antifluorite Rb2Se (Fm-3m), -0.75% equibiaxial strain in (001) / GGA-PBEsol / V/N 41.3 A^3/atom; vs observed: unstrained Rb2Se (Fm-3m): volume 42.97 Å³/atom (diffraction)
HfMoSi (P3m1) / GGA-PBE / V/N 17.9 A^3/atom
Ir, -1.5% equibiaxial strain in (001) / GGA-PBE / V/N 14.2 A^3/atom; vs observed: unstrained Ir (Fm-3m): volume 14.15 Å³/atom (diffraction)
ScInN2 (P4/mmm), at 12 GPa / LDA / V/N 11.0 A^3/atom
CaMg2Bi2 (P-3m1), P = 2 GPa / LDA / V/N 27.2 A^3/atom; vs observed: CaMg2Bi2 (P-3m1) at ambient pressure: volume 29.57 Å³/atom (173 K, diffraction)
LiI (P63/mmc) / GGA-PBEsol / V/N 25.6 A^3/atom; vs observed: LiI (Fm-3m): volume 27.00 Å³/atom (diffraction)
B2NP (Amm2), uniaxial strain ε = -3% along [100] / GFN1-xTB (tight binding) / V/N 10.5 A^3/atom
hcp Cd (P63/mmc) / GGA-PBEsol (remark: doubtful: the k-mesh, or the interpolation on it, may be too coarse) / V/N 20.7 A^3/atom; vs observed: volume 21.59 Å³/atom (diffraction)
SrAlSiH (P3m1) / GGA-PBEsol / V/N 18.4 A^3/atom
In3As2Sb (I-4m2) / GGA-PBEsol / V/N 30.3 A^3/atom
rock-salt CaS / GGA-PBE / V/N 23.5 A^3/atom; vs observed: volume 23.03 Å³/atom (diffraction)
CaMg2N2 (P-3m1) / PET-OMat-S (machine-learned potential) / V/N 13.4 A^3/atom
hexagonal close-packed Zn, +2.4% equibiaxial strain in (0001) / GGA-PBEsol / V/N 14.3 A^3/atom; vs observed: unstrained Zn (P63/mmc): volume 15.21 Å³/atom (diffraction)
LiGa2Ge (Fm-3m) / PET-MAD-S 1.6 (machine-learned potential) / V/N 17.6 A^3/atom
NaCl-type RbBr / GGA-PBE / V/N 43.3 A^3/atom; vs observed: volume 40.65 Å³/atom (diffraction)
stishovite (SiO2) / LDA / V/N 7.7 A^3/atom; vs observed: volume 7.75 Å³/atom (diffraction)